Relaxed structures from a DFT study of Ce on Ta's site in LiTaO3 (R3c)

They can include metastable forms and reference structures, such as a clean host or a free molecule. Learned potentials proposed many of the starting structures, and made any amorphous part.

A periodic cell (CeLi16O48Ta15, charge -1), relaxed in r2SCAN with forces of up to 0.35 eV/Å left:
80
Lattice="5.1374 -8.8982 0 -5.1374 -8.8982 0 -5.1374 -2.9661 -9.201" pbc="T T T"
Li -0.013 -11.876 -9.159
Li -5.136 -11.836 -9.161
Li -2.568 -7.435 -9.165
Ta -5.114 -14.849 -8.482
Ta -2.59 -10.374 -8.47
Ta -7.688 -10.327 -8.498
Ta -5.164 -5.976 -8.498
Li -7.64 -13.339 -7.699
O -4.386 -4.458 -7.678
O -4.218 -19.323 -7.63
O -1.671 -11.778 -7.619
O -4.136 -16.17 -7.51
O -6.786 -15.055 -7.538
O -1.666 -15.032 -7.512
O -4.503 -13.307 -7.513
O -6.698 -11.682 -7.521
O -4.23 -10.587 -7.514
O -7.027 -8.826 -7.518
O -1.94 -8.841 -7.509
O -4.148 -7.263 -7.506
Li -2.592 -13.356 -6.871
Li -5.123 -8.907 -6.861
Li -0.044 -8.864 -6.849
Ta -2.587 -16.309 -6.156
Ta -5.153 -11.899 -6.157
Ta -2.572 -7.365 -6.158
Ce 0.048 -11.883 -6.117
O -3.582 -17.648 -5.214
O -3.28 -14.82 -5.199
O -1.088 -13.432 -5.16
O -6.054 -13.218 -5.153
O -3.475 -12.071 -5.221
O -5.76 -10.334 -5.212
O -0.8 -10.139 -5.161
O -3.58 -8.713 -5.21
O -6.079 -7.629 -5.194
O -0.937 -7.541 -5.196
O -3.251 -5.873 -5.185
O -3.235 -3.057 -5.083
Li -2.624 -10.36 -4.593
Li -2.51 -19.197 -4.516
Li 0 -14.88 -4.511
Li -0.002 -5.937 -4.5
Ta -2.548 -13.36 -3.88
Ta -5.132 -8.897 -3.89
Ta -0.036 -8.905 -3.875
Ta -2.56 -4.417 -3.886
O -1.648 -18.018 -2.927
O -4.22 -13.546 -2.911
O 0.916 -13.549 -2.92
O -1.892 -11.813 -2.93
O -4.127 -10.223 -2.924
O 0.982 -10.22 -2.906
O -4.498 -7.368 -2.918
O 0.659 -7.346 -2.93
O -1.547 -5.78 -2.913
O -1.599 -14.687 -2.844
O -1.648 -9.051 -2.836
O -1.893 -2.951 -2.813
Li 0.017 -11.879 -2.248
Li -2.554 -7.36 -2.249
Li 2.543 -7.421 -2.213
Li 0.008 -2.985 -2.236
Ta -0.007 -14.838 -1.579
Ta -2.575 -10.386 -1.601
Ta 2.573 -10.378 -1.58
Ta 0.009 -5.938 -1.62
O 1.902 -8.828 -0.664
O -3.452 -6.124 -0.672
O -0.991 -16.153 -0.608
O -0.631 -13.295 -0.616
O -3.561 -11.731 -0.649
O 1.551 -11.698 -0.606
O -0.965 -10.589 -0.555
O -3.203 -8.889 -0.573
O -0.995 -7.253 -0.631
O 1.648 -6.137 -0.622
O -0.644 -4.402 -0.634
O -0.932 -1.682 -0.609
Li -2.552 -4.443 -0.015

A periodic cell (CeLi16O48Ta15, charge -1), relaxed in r2SCAN with forces of up to 0.37 eV/Å left:
80
Lattice="5.1374 -8.8982 0 -5.1374 -8.8982 0 -5.1374 -2.9661 -9.201" pbc="T T T"
Li -5.129 -11.874 -9.172
Li -2.571 -7.474 -9.165
Li -0.008 -11.913 -9.141
Ta -5.118 -14.883 -8.462
Ta -7.694 -10.362 -8.477
Ta -2.599 -10.413 -8.45
Ta -5.173 -6.01 -8.48
Li -7.637 -13.375 -7.837
O -4.387 -4.489 -7.671
O -4.229 -19.355 -7.615
O -1.678 -11.809 -7.586
O -4.144 -16.207 -7.492
O -6.796 -15.089 -7.518
O -1.674 -15.064 -7.493
O -4.511 -13.347 -7.488
O -6.721 -11.722 -7.492
O -4.241 -10.63 -7.495
O -7.032 -8.863 -7.496
O -1.956 -8.877 -7.484
O -4.163 -7.294 -7.48
Li -5.116 -8.944 -6.87
Li -2.593 -13.387 -6.817
Li -0.058 -8.911 -6.829
Ta -2.593 -16.342 -6.144
Ta -5.171 -11.938 -6.143
Ce 0.064 -11.928 -6.103
Ta -2.579 -7.389 -6.141
O -3.59 -17.679 -5.193
O -3.287 -14.854 -5.182
O -3.487 -12.108 -5.201
O -5.767 -10.371 -5.193
O -0.798 -10.175 -5.15
O -3.587 -8.746 -5.191
O -6.092 -7.66 -5.168
O -0.949 -7.573 -5.175
O -3.266 -5.906 -5.159
O -1.1 -13.462 -5.147
O -6.064 -13.253 -5.125
O -3.251 -3.078 -5.033
Li -2.631 -10.394 -4.631
Li -2.506 -19.22 -4.504
Li -0.005 -14.907 -4.485
Li 0.005 -5.972 -4.479
Ta -2.557 -13.397 -3.861
Ta -5.136 -8.929 -3.878
Ta -0.043 -8.94 -3.857
Ta -2.565 -4.453 -3.869
O -1.659 -18.06 -2.918
O -4.226 -13.584 -2.892
O 0.906 -13.589 -2.9
O -1.891 -11.852 -2.907
O -4.14 -10.26 -2.904
O 0.969 -10.252 -2.883
O -4.509 -7.409 -2.894
O 0.654 -7.382 -2.91
O -1.556 -5.816 -2.886
O -1.607 -14.722 -2.826
O -1.654 -9.085 -2.817
O -1.9 -2.997 -2.777
Li 0.029 -11.92 -2.255
Li 2.546 -7.467 -2.224
Li -2.566 -7.399 -2.222
Li -0.003 -3.029 -2.218
Ta -0.013 -14.872 -1.558
Ta -2.584 -10.419 -1.599
Ta 2.569 -10.414 -1.563
Ta 0.002 -5.978 -1.598
O -3.46 -6.158 -0.653
O -1 -16.19 -0.587
O -0.645 -13.335 -0.592
O -3.564 -11.762 -0.629
O 1.532 -11.731 -0.592
O -3.206 -8.925 -0.555
O 1.893 -8.865 -0.643
O -1 -7.291 -0.609
O 1.636 -6.167 -0.593
O -0.648 -4.437 -0.615
O -0.942 -1.715 -0.587
O -0.992 -10.616 -0.512
Li -2.559 -4.473 -0.012

A periodic cell (CeLi16O48Ta15, charge +2, atomic moments summing to 0.9 μB), relaxed in r2SCAN with forces of up to 0.45 eV/Å left:
80
Lattice="5.1374 -8.8982 0 -5.1374 -8.8982 0 -5.1374 -2.9661 -9.201" pbc="T T T"
Li -5.128 -3.043 -9.175
Li -5.167 -11.902 -9.085
Ta -5.121 -14.879 -8.487
Ta -7.685 -10.362 -8.454
Ta -5.193 -6.04 -8.521
Ta -2.576 -10.445 -8.397
Li -7.677 -13.412 -7.935
O -4.463 -4.478 -7.693
O -4.22 -19.408 -7.552
O -6.803 -15.105 -7.56
O -4.137 -16.185 -7.522
O -1.681 -15.049 -7.525
O -4.545 -13.331 -7.483
O -1.626 -11.791 -7.526
O -4.229 -10.647 -7.453
O -7.046 -8.857 -7.487
O -1.891 -8.888 -7.469
O -4.171 -7.326 -7.543
O -6.802 -11.738 -7.388
Li -2.595 -13.383 -6.81
Li -5.162 -8.962 -6.831
Li 0.036 -8.915 -6.834
Ta -2.562 -7.499 -6.272
Ta -2.589 -16.298 -6.181
Ce 0.148 -11.957 -6.091
Ta -5.18 -11.945 -6.131
O -3.395 -5.909 -5.31
O -3.66 -17.592 -5.23
O -3.237 -14.798 -5.202
O -1.071 -13.363 -5.153
O -3.531 -12.118 -5.171
O -5.767 -10.375 -5.181
O -0.736 -10.22 -5.164
O -3.595 -8.747 -5.214
O -6.123 -7.696 -5.166
O -1.01 -7.527 -5.161
O -6.136 -13.281 -5.061
Li -2.405 -18.793 -4.598
Li -2.605 -10.425 -4.603
Li -5.026 -14.898 -4.523
Li -0.146 -14.942 -4.503
O -2.869 -2.822 -4.312
Ta -5.089 -8.928 -3.872
Ta -0.091 -8.899 -3.876
Ta -2.552 -4.951 -3.947
Ta -2.578 -13.374 -3.845
O -2.187 -2.959 -3.15
O 0.963 -13.59 -2.954
O -1.665 -18.063 -2.919
O -1.573 -14.698 -2.855
O -4.246 -13.612 -2.887
O -1.897 -11.837 -2.909
O -4.144 -10.268 -2.901
O -1.698 -9.08 -2.861
O -4.49 -7.397 -2.9
O 0.662 -7.36 -2.904
O 0.925 -10.176 -2.844
O -1.6 -6.022 -2.82
Li -2.553 -16.307 -2.301
Li -4.983 -11.921 -2.159
Li 0.027 -11.936 -2.245
Li -2.624 -7.539 -2.101
Ta -2.563 -10.412 -1.604
Ta -0.022 -14.895 -1.546
Ta 2.48 -10.263 -1.529
Ta 0.075 -6.03 -1.529
O -0.68 -4.435 -0.693
O -0.986 -1.788 -0.725
O -1.005 -16.201 -0.58
O -0.614 -13.319 -0.63
O -3.575 -11.742 -0.633
O 1.548 -11.704 -0.649
O -3.183 -8.912 -0.556
O 1.846 -8.816 -0.572
O -3.472 -6.182 -0.627
O 1.682 -6.159 -0.555
O -0.983 -10.601 -0.521
O -0.957 -7.307 -0.528
Li -2.548 -13.354 -0.045
Li -2.591 -4.475 -0.023

A periodic cell (CeLi16O48Ta15, atomic moments summing to 0.9 μB), relaxed in r2SCAN with forces of up to 0.17 eV/Å left:
80
Lattice="5.1374 -8.8982 0 -5.1374 -8.8982 0 -5.1374 -2.9661 -9.201" pbc="T T T"
Li -5.121 -11.85 -9.159
Li -2.562 -7.432 -9.168
Ta -5.114 -14.848 -8.488
Ta -2.592 -10.382 -8.475
Ta -7.685 -10.325 -8.502
Ta -5.164 -5.969 -8.5
Li -7.624 -13.355 -7.73
O -4.379 -4.433 -7.683
O -4.237 -19.321 -7.647
O -1.675 -11.783 -7.611
O -4.12 -16.158 -7.509
O -6.775 -15.07 -7.526
O -1.648 -15.01 -7.486
O -4.516 -13.305 -7.504
O -6.732 -11.677 -7.495
O -4.242 -10.601 -7.522
O -1.951 -8.853 -7.506
O -7.031 -8.821 -7.515
O -4.15 -7.253 -7.497
Li -2.62 -13.358 -6.861
Li -5.123 -8.911 -6.861
Li -0.038 -8.844 -6.867
Ta -2.577 -16.312 -6.156
Ta -5.155 -11.888 -6.162
Ce 0.063 -11.879 -6.159
Ta -2.583 -7.369 -6.168
O -3.584 -17.643 -5.211
O -3.256 -14.805 -5.192
O -1.07 -13.397 -5.155
O -3.482 -12.075 -5.213
O -5.758 -10.327 -5.214
O -0.808 -10.161 -5.171
O -3.583 -8.72 -5.209
O -6.076 -7.622 -5.186
O -0.939 -7.58 -5.194
O -3.239 -5.871 -5.18
O -6.074 -13.207 -5.147
O -3.246 -3.04 -5.059
Li -2.636 -10.373 -4.603
Li -2.49 -19.178 -4.522
Li -5.132 -5.989 -4.507
Li -0.011 -5.932 -4.523
Ta -2.577 -13.36 -3.858
Ta -5.13 -8.895 -3.882
Ta -0.017 -8.883 -3.861
Ta -2.534 -4.448 -3.861
O -1.65 -18.034 -2.931
O -4.23 -13.541 -2.895
O 0.922 -13.549 -2.924
O -1.884 -11.812 -2.933
O -4.122 -10.22 -2.917
O 0.98 -10.244 -2.929
O -4.501 -7.364 -2.915
O 0.665 -7.349 -2.918
O -1.537 -5.801 -2.911
O -1.597 -14.678 -2.85
O -1.631 -9.059 -2.835
O -1.893 -2.972 -2.801
Li 0.009 -11.881 -2.34
Li -2.566 -7.376 -2.259
Li 2.561 -7.427 -2.231
Li 0.003 -2.97 -2.233
Ta -0.016 -14.836 -1.574
Ta -2.572 -10.378 -1.595
Ta 2.577 -10.387 -1.581
Ta 0.013 -5.939 -1.593
O 1.898 -8.837 -0.671
O -3.458 -6.113 -0.669
O -0.999 -16.16 -0.615
O -0.637 -13.301 -0.608
O -3.558 -11.726 -0.636
O 1.553 -11.693 -0.598
O -3.202 -8.874 -0.583
O -0.998 -7.256 -0.621
O 1.648 -6.136 -0.618
O -0.648 -4.405 -0.615
O -0.93 -1.687 -0.612
O -0.979 -10.576 -0.528
Li -2.568 -4.448 -0.013
Li -0.001 0 -0.002

A periodic cell (CeLi38O114Ta37, charge -1), relaxed in r2SCAN:
190
Lattice="7.706 10.3812 4.6005 12.8434 -1.483 -4.6005 -5.1374 11.8642 -4.6005" pbc="T T T"
Li 7.707 10.382 -9.189
O 8.479 8.885 -7.639
O 6.027 10.46 -7.638
O 8.615 11.796 -7.641
Li 5.114 8.856 -6.858
Li 10.327 8.892 -6.855
Li 7.685 13.394 -6.869
Ta 10.268 5.94 -6.177
Ta 2.582 10.381 -6.176
Ta 10.271 14.817 -6.176
Ce 7.708 10.382 -6.129
O 12.204 3.01 -5.219
O 9.268 4.613 -5.216
O 6.769 5.714 -5.214
O 11.917 5.722 -5.219
O 4.415 7.422 -5.199
O 9.631 7.47 -5.216
O 6.605 8.814 -5.168
O 11.916 9.008 -5.199
O 1.568 9.065 -5.218
O -0.925 10.174 -5.218
O 4.223 10.171 -5.214
O 9.615 10.212 -5.165
O 1.932 11.915 -5.219
O 12.218 11.902 -5.215
O 6.899 12.116 -5.164
O 4.136 13.526 -5.213
O 9.268 13.502 -5.214
O 11.922 14.616 -5.218
O 6.791 14.711 -5.199
O 9.638 16.356 -5.22
O 11.844 17.96 -5.217
Li 10.278 2.97 -4.559
Li 0.005 11.858 -4.559
Li 12.839 16.31 -4.559
Li 2.541 7.414 -4.545
Li 7.71 7.358 -4.533
Li 12.859 7.389 -4.545
Li 5.089 11.888 -4.525
Li 10.322 11.894 -4.524
Li 7.722 16.337 -4.545
Ta 10.257 0.006 -3.891
Ta 7.707 4.442 -3.876
Ta 12.849 4.452 -3.882
Ta 0.001 8.89 -3.881
Ta 5.149 8.873 -3.866
Ta 10.29 8.919 -3.865
Ta 2.563 13.348 -3.876
Ta 7.679 13.348 -3.867
Ta 12.848 13.35 -3.875
Ta -2.552 13.357 -3.892
Ta 10.269 17.798 -3.881
Ta 15.414 17.775 -3.892
O 8.607 -0.192 -2.928
O 5.795 1.534 -2.919
O 10.911 1.534 -2.92
O 3.578 3.123 -2.925
O 8.708 3.132 -2.914
O 13.853 3.129 -2.92
O 6.057 4.248 -2.918
O 11.195 4.245 -2.929
O 3.209 5.965 -2.906
O 8.344 5.987 -2.924
O 13.503 5.975 -2.921
O 0.992 7.565 -2.919
O 11.309 7.553 -2.917
O -1.647 8.685 -2.921
O 3.456 8.674 -2.919
O 8.629 8.697 -2.922
O 13.78 8.694 -2.906
O 0.649 10.429 -2.93
O 5.786 10.424 -2.922
O 16.056 10.435 -2.927
O -1.558 12.03 -2.918
O 3.583 12.026 -2.923
O 8.705 12.023 -2.922
O 13.843 12.019 -2.917
O 0.928 13.138 -2.915
O 11.193 13.13 -2.924
O 16.324 13.15 -2.919
O -1.901 14.888 -2.928
O 3.22 14.876 -2.919
O 8.354 14.916 -2.92
O 13.483 14.872 -2.916
O 16.413 16.447 -2.926
O 1 16.46 -2.918
O 6.131 16.485 -2.905
O 11.276 16.469 -2.927
O 3.485 17.585 -2.926
O 8.625 17.604 -2.92
O 13.767 17.578 -2.919
O 10.915 19.33 -2.921
O 6.099 7.554 -2.841
O 10.959 10.403 -2.843
O 6.062 13.186 -2.842
Li 7.712 1.49 -2.256
Li -0.004 5.928 -2.261
Li 10.275 5.935 -2.266
Li 15.417 5.928 -2.26
Li 2.573 10.377 -2.267
Li 0.005 14.818 -2.255
Li 10.271 14.826 -2.266
Li 15.4 14.83 -2.256
Li 7.706 19.283 -2.26
Li 5.125 5.916 -2.237
Li 7.706 10.38 -2.229
Li 12.863 10.377 -2.236
Li 5.13 14.847 -2.237
Ta 0.015 2.967 -1.575
Ta 5.143 2.968 -1.581
Ta 10.293 2.974 -1.564
Ta 2.574 7.421 -1.582
Ta 7.7 7.411 -1.57
Ta 12.836 7.413 -1.581
Ta 17.973 7.424 -1.574
Ta 0.001 11.842 -1.564
Ta 5.14 11.87 -1.569
Ta 10.281 11.858 -1.569
Ta 15.408 11.865 -1.581
Ta 2.57 16.307 -1.581
Ta 7.711 16.304 -1.581
Ta 12.826 16.322 -1.564
Ta 5.133 20.747 -1.575
O 1.687 2.78 -0.669
O 17.301 8.968 -0.669
O 4.135 19.394 -0.667
O 1.936 0.046 -0.634
O 4.152 1.635 -0.636
O 6.788 2.763 -0.616
O 4.499 4.499 -0.622
O 9.62 4.511 -0.629
O 1.558 6.092 -0.622
O 6.718 6.087 -0.595
O 11.845 6.088 -0.614
O 4.211 7.199 -0.61
O 9.357 7.215 -0.619
O 14.497 7.2 -0.623
O 1.922 8.945 -0.616
O 7.066 8.948 -0.615
O 12.212 8.945 -0.61
O 4.142 10.535 -0.617
O 9.27 10.541 -0.613
O 14.406 10.543 -0.62
O 19.542 10.55 -0.633
O 1.668 11.66 -0.628
O 6.787 11.653 -0.615
O 11.921 11.671 -0.596
O 17.059 11.675 -0.637
O 4.483 13.385 -0.597
O 9.624 13.393 -0.619
O 14.765 13.395 -0.617
O 1.57 14.985 -0.615
O 6.7 15 -0.609
O 11.835 14.971 -0.627
O 4.218 16.101 -0.622
O 9.357 16.11 -0.615
O 1.911 17.833 -0.639
O 7.068 17.852 -0.624
O 1.643 20.546 -0.632
Li 7.711 4.445 0.043
Li 2.574 4.459 0.034
Li 5.138 8.89 0.039
Li 10.281 8.899 0.039
Li 15.401 8.895 0.034
Li 2.566 13.344 0.043
Li 7.702 13.349 0.039
Li 12.845 13.349 0.042
Li 5.146 17.784 0.034
Ta 5.138 5.929 0.734
Ta 10.273 5.933 0.721
Ta 2.572 10.38 0.721
Ta 7.706 10.379 0.73
Ta 12.844 10.381 0.734
Ta 5.136 14.829 0.733
Ta 10.274 14.826 0.721
O 3.492 5.725 1.688
O 5.78 7.464 1.678
O 10.927 7.47 1.666
O 3.575 9.048 1.669
O 8.707 9.054 1.681
O 13.846 9.059 1.689
O 6.057 10.177 1.679
O 11.196 10.172 1.678
O 8.355 11.911 1.679
O 6.143 13.508 1.679
O 8.618 14.625 1.667
O 5.782 16.36 1.687
Li 7.702 7.408 2.332
Li 5.136 11.869 2.332
Li 10.281 11.861 2.331

A periodic cell (CeLi38O114Ta37, charge +1), relaxed in r2SCAN with forces of up to 0.15 eV/Å left:
190
Lattice="7.706 10.3812 4.6005 12.8434 -1.483 -4.6005 -5.1374 11.8642 -4.6005" pbc="T T T"
Li 7.71 10.359 -9.167
O 8.446 8.906 -7.645
O 8.639 11.794 -7.579
O 6.117 10.515 -7.545
Li 5.157 8.909 -6.84
Li 7.698 13.4 -6.847
Ta 10.288 5.864 -6.279
Ta 2.585 10.4 -6.193
Ta 10.27 14.875 -6.187
Ce 7.874 10.361 -6.077
O 9.505 7.468 -5.305
O 12.199 3.028 -5.231
O 9.257 4.627 -5.241
O 6.761 5.717 -5.214
O 11.884 5.756 -5.221
O 4.438 7.442 -5.195
O 6.636 8.911 -5.175
O 1.549 9.082 -5.234
O -0.98 10.193 -5.173
O 4.206 10.176 -5.209
O 1.92 11.923 -5.234
O 12.243 11.918 -5.228
O 6.967 12.049 -5.162
O 4.121 13.52 -5.212
O 9.226 13.567 -5.235
O 11.895 14.612 -5.207
O 6.766 14.713 -5.199
O 9.635 16.405 -5.233
O 11.845 17.967 -5.218
O 11.877 8.976 -5.145
Li 10.274 2.973 -4.553
Li 2.556 7.438 -4.558
Li 12.935 7.37 -4.561
Li 0.009 11.866 -4.573
Li 5.095 11.883 -4.572
Li 10.454 12.276 -4.627
Li 12.821 16.308 -4.567
Li 7.605 7.344 -4.511
O 9.848 10.519 -4.473
Li 7.727 16.335 -4.542
Ta 10.278 8.558 -3.968
Ta 10.306 -0.011 -3.858
Ta 7.702 4.443 -3.881
Ta 12.826 4.459 -3.882
Ta 0.027 8.874 -3.901
Ta 5.134 8.893 -3.862
Ta 2.534 13.34 -3.874
Ta -2.546 13.405 -3.903
Ta 7.635 13.395 -3.87
Ta 12.891 13.36 -3.868
Ta 10.288 17.808 -3.861
Ta 15.378 17.764 -3.906
Li -2.497 10.35 -3.305
O 10.651 10.468 -3.198
O 5.755 1.549 -2.975
O 8.627 8.639 -2.962
O -1.656 8.659 -2.967
O 11.184 13.127 -2.952
O 16.403 16.442 -2.962
O 8.621 -0.198 -2.93
O 10.917 1.542 -2.906
O 3.565 3.129 -2.937
O 8.701 3.126 -2.925
O 13.848 3.15 -2.936
O 11.183 4.245 -2.932
O 6.054 4.254 -2.919
O 3.237 5.987 -2.899
O 8.343 5.976 -2.927
O 13.493 5.99 -2.923
O 11.27 7.459 -2.864
O 1.006 7.562 -2.928
O 6.109 7.566 -2.874
O 3.455 8.696 -2.919
O 13.757 8.68 -2.92
O 0.606 10.424 -2.914
O 5.785 10.44 -2.915
O 16.054 10.443 -2.926
O -1.633 12.033 -2.872
O 3.56 12.026 -2.924
O 13.853 12.023 -2.918
O 0.897 13.105 -2.923
O 6.013 13.211 -2.871
O 16.329 13.158 -2.915
O -1.902 14.905 -2.918
O 3.191 14.883 -2.928
O 8.357 14.944 -2.932
O 13.49 14.888 -2.914
O 0.993 16.465 -2.918
O 6.127 16.491 -2.9
O 11.284 16.47 -2.929
O 3.488 17.599 -2.918
O 8.64 17.613 -2.915
O 13.758 17.593 -2.909
O 10.933 19.34 -2.911
O 8.619 12.121 -2.836
Li 7.695 1.487 -2.278
Li 0.03 5.921 -2.266
Li 15.43 5.941 -2.274
Li 2.545 10.391 -2.262
Li 7.734 10.362 -2.255
Li 0 14.806 -2.253
Li 15.393 14.838 -2.251
Li 5.109 14.864 -2.262
Li 10.277 14.866 -2.294
Li 7.71 19.276 -2.274
Li 5.142 5.932 -2.237
Li 10.245 5.865 -2.176
Li 12.985 10.385 -2.196
Ta 0.003 2.975 -1.581
Ta 5.133 2.986 -1.594
Ta 10.263 2.963 -1.57
Ta 2.581 7.436 -1.568
Ta 7.702 7.414 -1.573
Ta 17.973 7.427 -1.577
Ta -0.047 11.819 -1.554
Ta 5.13 11.864 -1.591
Ta 15.443 11.878 -1.565
Ta 10.19 11.958 -1.573
Ta 2.571 16.314 -1.599
Ta 7.716 16.308 -1.582
Ta 12.822 16.328 -1.558
Ta 5.123 20.771 -1.634
Ta 12.893 7.396 -1.543
O 1.673 2.783 -0.658
O 12.187 8.95 -0.667
O 9.265 10.547 -0.661
O 11.886 11.596 -0.738
O 1.944 0.035 -0.601
O 4.146 1.641 -0.636
O 6.773 2.753 -0.633
O 4.489 4.506 -0.631
O 9.623 4.522 -0.633
O 1.541 6.118 -0.631
O 6.712 6.085 -0.608
O 11.869 6.09 -0.589
O 4.219 7.213 -0.613
O 9.358 7.211 -0.627
O 14.524 7.242 -0.602
O 1.931 8.957 -0.617
O 7.068 8.958 -0.636
O 17.34 8.969 -0.638
O 14.401 10.547 -0.642
O 4.125 10.551 -0.618
O 19.555 10.556 -0.618
O 1.622 11.645 -0.621
O 6.766 11.675 -0.613
O 17.072 11.673 -0.621
O 4.464 13.392 -0.604
O 9.592 13.422 -0.597
O 14.76 13.399 -0.623
O 1.569 15.001 -0.61
O 6.7 15.001 -0.612
O 11.819 14.975 -0.637
O 4.216 16.102 -0.633
O 9.358 16.124 -0.606
O 1.905 17.846 -0.645
O 7.066 17.862 -0.643
O 4.142 19.446 -0.647
O 1.646 20.55 -0.638
Li 7.708 4.439 0.021
Li 2.56 4.492 0.02
Li 5.139 8.903 0.039
Li 10.268 8.908 -0.015
Li 15.437 8.933 0.038
Li 2.542 13.331 0.031
Li 12.825 13.331 -0.001
Li 5.145 17.807 -0.046
Li 7.679 13.367 0.059
Ta 5.148 5.937 0.727
Ta 10.276 5.934 0.724
Ta 2.57 10.394 0.724
Ta 7.693 10.4 0.709
Ta 12.837 10.382 0.701
Ta 5.116 14.792 0.691
Ta 10.284 14.873 0.745
O 3.487 5.745 1.674
O 5.78 7.47 1.673
O 10.934 7.477 1.663
O 3.569 9.066 1.678
O 8.698 9.066 1.658
O 13.83 9.069 1.665
O 6.059 10.181 1.669
O 11.183 10.196 1.65
O 8.352 11.922 1.671
O 6.142 13.509 1.671
O 8.628 14.639 1.678
O 5.793 16.343 1.68
Li 7.696 7.43 2.324
Li 5.137 11.863 2.349
Li 10.273 11.881 2.321
